Within DFT (PBE), a neutral W antisite on the Ta site (WTa) in TaWS2Se2 (P3m1, #156) (24-atom supercell, elemental reference states) (remark: doubtful: it includes the strain energy of another functional's geometry) is found to have an E_f of 0.65 eV.

Within revPBE, Ge5STe4 (Cm, #8) (remark: doubtful: it includes the strain energy of another functional's geometry) is found to have a formation energy of -0.09 eV atom⁻¹.

Within SevenNet-l3i5+D3(BJ) (machine-learned potential), aluminum antimonide (AlSb) (F-43m, #216) is found to have an atomic volume of 29.2 Å³/atom. Experimentally, AlSb (F-43m) has a volume of 28.86 Å³/atom (diffraction).

Within DFT (LDA), Pt2ZnHgSi4 (P-3m1, #164) is found to have a formation energy of -0.18 eV atom⁻¹.

Within DFT (PBE), the (100) facet of lithium tetraselenophosphate (Li3PSe4) (I-42m, #121) (t_film = 11.9 Å) is found to have a surface energy σ of 0.33 J m-2.

A neutral Nb vacancy (site 1 of 2) in Ta2Nb3N5 (P-6m2) (40-atom cell, from the pure elements) was studied in SevenNet-0 (machine-learned potential), where its E_f equals 1.50 eV.

Fe substituting for Ru in Ru2CoNi (Pmmm) (6.25% Fe) was studied in DFT (r2SCAN), where its mean density of states in a window of roughly ±0.4 eV centred on EF equals 1.140 states/eV per atom, its spin polarization near the Fermi level equals -4.96 %, its total magnetization of the cell equals 21.41 μB and its highest spin magnetic moment among all atomic sites equals 3.129 μB.

theta-alumina (110) (t_film = 5.7 Å) was studied in DFT (PBE), where its surface energy σ equals 1.41 J m-2. In the lab, Al2O3 (phase not stated) shows a mean surface energy of 0.9 J/m².